formula & space group & system & expt. & method & remark & result \\
\hline
ordered W0.5Mo0.5Se2 & #187 & +2.4% biaxial strain in the (0001) plane & W0.5Mo0.5Se2 (monolayer, P63/mmc): optical gap 1.65 eV (monolayer, 12 K, photoluminescence) & DFT-HSE06 & - & calculated VBM–CBM gap 1.13 eV \\
ZnLa2P2Te & P-6m2 & - & - & PET-MAD-S 1.6 (machine-learned potential) & - & mean atomic volume 33.8 Å3/atom \\
FeGa2Te4 & #111 & +3% biaxial strain in the (001) plane & - & DFT-PBE & not the ground state & calculated VBM–CBM gap 0.00 eV \\
ZnScZr2 & #25 & at 6 GPa & - & DFT-PBEsol & - & mean atomic volume 18.8 Å3/atom \\
Ga4Sb3N & #215 & - & - & LAK & - & mean atomic volume 25.0 Å3/atom \\
NiVAs2 & #31 & - & - & WC & - & N(E) within ~0.2 eV of E_F 0.642 states/eV per atom; spin polarisation of the electronic states near the Fermi level -31.86 %; maximum site-projected spin moment 0.700 Bohr magnetons \\
Fe4C & #221 & - & - & PET-OMat-S (machine-learned potential) & without LO-TO splitting & maximum zone-center phonon frequency (no LO-TO splitting) 656 cm⁻¹ \\
TaSbO5 & I4mm & - & - & revTPSS & doubtful & direction-averaged hole mass m_h (harmonic mean) 1.421 m_e \\
L21-TiNi2Al & - & - & - & DFT-r2SCAN & - & N(E) within ~0.2 eV of E_F 0.815 states/eV per atom; avg. Fermi velocity v_F 3.240 10⁵ m/s \\
LaScTa2O8 & #3 & - & - & SevenNet-l3i5+D3(BJ) (machine-learned potential) & - & bulk modulus B 135 GPa \\
BaPbZrNbO6 & #99 & - & - & DFT-r2SCAN & - & N(E) within ~0.2 eV of E_F 0.282 states/eV per atom \\
WTi3Si4 & #6 & - & - & DFT-PBE & - & mean atomic volume 14.7 Å3/atom \\
AgHgSbS3 & #9 & - & - & mBJ & - & electron effective mass m* 0.76 m_e \\
ScMg & #221 & on the lattice of CeMg & - & PET-OMat-S (machine-learned potential) & - & bulk modulus B 25 GPa \\
W2Nb3 & Fmmm & - & - & PET-OMAD-S (machine-learned potential) & - & formation energy -0.01 eV/atom \\
RbZrFeAs2 & I-4m2 & spins alternating (001) planes & - & DFT-PBE & - & N(E) within ~0.4 eV of E_F 0.492 states/eV per atom; maximum site-projected spin moment 2.942 Bohr magnetons \\
Au4MgGe & #187 & - & - & DFT-PBE & - & crystal density 13.39 g/cm3; ⟨d_NN⟩ 2.746 Å; unit-cell edge length a 4.716 Å; c lattice constant 5.696 Å; first-shell ⟨d⟩ at the Au site 2.995 Å \\
TiW3Co8 & #115 & - & - & DFT-PBEsol & - & formation energy -0.09 eV/atom \\
La3Rh2 & R-3 & - & - & WC & - & N(E) within ~0.4 eV of E_F 0.836 states/eV per atom \\
LuRu3C & #221 & +1.2% biaxial strain in the (110) plane & - & DFT-PBEsol & - & N(E) within ~0.2 eV of E_F 0.754 states/eV per atom; energy difference ΔE with respect to the unstrained lattice 5.656 meV/atom; average of the two in-plane principal stresses (tension taken as positive) 5.523 GPa \\
ordered W0.5Mo0.5SeTe & #187 & - & - & PBE+D3(BJ) & - & calculated VBM–CBM gap 0.54 eV \\
rock-salt InN & - & - & bulk modulus 163 GPa (rock-salt, high-pressure phase, zero-pressure value, energy-dispersive XRD) & LAK & - & bulk modulus B 171 GPa \\
orthorhombic NiGe & #62 & +1% biaxial strain in the (001) plane & NiGe (Pnma): a = 5.381, b = 3.428, c = 5.811 Å (on the paper's own axes) & DFT-PBEsol & - & unit-cell edge length a 5.351 Å; unit-cell edge length b 3.494 Å; c lattice constant 5.653 Å; crystal density 8.254 g/cm3; ⟨d_NN⟩ 2.330 Å; shortest Ge–neighbor distance in the first coordination shell 2.330 Å \\
Pb2InNbO6 & #38 & -2% biaxial strain in the (100) plane & - & DFT-HSE06 & - & calculated minimum direct band gap 4.076 eV \\
RuNbO4 & #65 & +2.4% biaxial strain in the (100) plane & - & LAK & - & N(E) within ~0.2 eV of E_F 0.303 states/eV per atom; spin polarisation of the electronic states near the Fermi level -70.76 %; maximum site-projected spin moment 0.809 Bohr magnetons \\
Cr3Si-type Nb3Sb & - & -1.2% biaxial strain in the (001) plane & unstrained Nb3Sb (Pm-3n): volume 18.24 Å³/atom (diffraction) & CHGNet 0.3.0 (machine-learned potential) & - & mean atomic volume 18.7 Å3/atom \\
MgHf2O5 & #63 & - & - & SevenNet-0 (machine-learned potential) & - & bulk modulus B 141 GPa \\
Al2B3N4P & #8 & at 3 GPa & - & rev-vdW-DF2 & - & d_max from B to its first coordination shell 1.405 Å; volume strain ε_V -4.164 % \\
NbV2MoS6 & R3 & - & - & optB86b-vdW & - & N(E) within ~0.2 eV of E_F 0.662 states/eV per atom; spin polarisation of the electronic states near the Fermi level 18.71 %; maximum site-projected spin moment 0.529 Bohr magnetons \\
ordered Sn0.5Si0.5O2 & #109 & +1.2% biaxial strain in the (001) plane & - & r2SCAN+rVV10 & - & calculated minimum direct band gap 3.143 eV \\
ordered Hf0.5Zr0.5O2 & #88 & +1.5% shear strain between [110] and [001] & - & PET-OMat-S (machine-learned potential) & - & energy difference ΔE with respect to the unstrained lattice 0.101 meV/atom; stress in shear 0.208 GPa \\
ordered Ru2Ge0.5Si0.5 & #187 & - & - & DFT-PBEsol & - & N(E) within ~0.2 eV of E_F 1.339 states/eV per atom; spin polarisation of the electronic states near the Fermi level -20.40 %; maximum site-projected spin moment 0.445 Bohr magnetons \\